DFT results

Ge3Si5 (space group R3m) was studied in MS-PBEl, where its volume equals 21.1 Å³/atom.
Within SCAN+rVV10, MoW<sub>3</sub> (space group Immm) (+2% biaxial strain in the (010) plane) is found to have a volume of 15.9 Å³/atom.
In experiments on Ti2Pd (I4/mmm), the volume is 16.00 Å³/atom (diffraction). Within r²SCAN+D3(BJ), MoSi2-type Ti<sub>2</sub>Pd (space group I4/mmm) is found to have a volume of 15.6 Å³/atom.
Within rev-vdW-DF2+U, LaFeSi3 (space group Fmm2) is found to have a volume of 17.0 Å³/atom.
Within r²SCAN+D3(BJ), AsS<sub>2</sub> (space group P2<sub>1</sub>) is found to have a volume of 22.8 Å³/atom.
Within PBEsol, Zr3NiO (space group Cmcm) (-1% biaxial strain in the (001) plane) is found to have a volume of 15.4 Å³/atom.
Within r²SCAN, Sr2CdSe3 (space group Immm) is found to have a volume of 28.2 Å³/atom.
Within PET-OMat-S (machine-learned potential), CoAu<sub>3</sub> (space group R-3m) is found to have a volume of 16.5 Å³/atom.
Sr<sub>2</sub>Se<sub>3</sub> (space group I4<sub>1</sub>md) (at 3 GPa) was studied in r²SCAN, where its volume equals 26.6 Å³/atom.
Within PBEsol, RhPt<sub>5</sub> (space group Cmmm) (+1.5% biaxial strain in the (010) plane) is found to have a volume of 14.9 Å³/atom.
Ta<sub>2</sub>Si (ditantalum silicide) (space group I4/mcm) was studied in PET-OMAD-S (machine-learned potential), where its volume equals 15.8 Å³/atom.
V6MoRh (space group Cmmm) was studied in optPBE-vdW, where its volume equals 13.7 Å³/atom.